Calculated properties

| Crystal | Space group | System | Functional | c-axis κ$_l$ at T = 300 K obtained by solving the BTE at the HSE06 level [W/m-K] | measured |
|---|---|---|---|---|---|
| MgAl2SiO6 | R3 | temperature: 300, grain: 20 | hybrid DFT (HSE06) | 24.67 | - |
| hafnon (hafnium silicate) | - | temperature: 300, grain: 20 | hybrid DFT (HSE06) | 22.24 | thermal conductivity = 13.3 W/(m K) (polycrystal, 97.6% dense, 303 K, laser flash and hot disk) |
| ZnHfN$_2$ | P3m1 | temperature: 300 | hybrid DFT (HSE06) | 8.76 | - |
| Lu$_2$MoO$_6$ | C2/c | temperature: 300 | hybrid DFT (HSE06) | 2.72 | - |
| Pt2IrTeSe5 | Pm | temperature: 300 | hybrid DFT (HSE06) | 5.12 | - |
| LaAl$_3$(BO$_3$)$_4$ | R32 | temperature: 300, grain: 20 | hybrid DFT (HSE06) | 7.76 | - |
| AuSi$_3$C$_4$As | P3m1 | temperature: 300 | hybrid DFT (HSE06) | 44.17 | - |
| MgAl2S4 | I-4 | temperature: 300 | hybrid DFT (HSE06) | 15.51 | - |
| Cu$_2$GaRhO$_4$ | P$\bar{3}$m1 | temperature: 300 | hybrid DFT (HSE06) | 47.37 | - |
| SiB4O8 | C2 | temperature: 300 | hybrid DFT (HSE06) | 49.72 | - |
| Ba$_2$SrWO$_6$ | P2$_1$/c | temperature: 300 | hybrid DFT (HSE06) | 0.98 | - |
| Be$_3$TeSe$_2$ | Cc | temperature: 300 | hybrid DFT (HSE06) | 45.19 | - |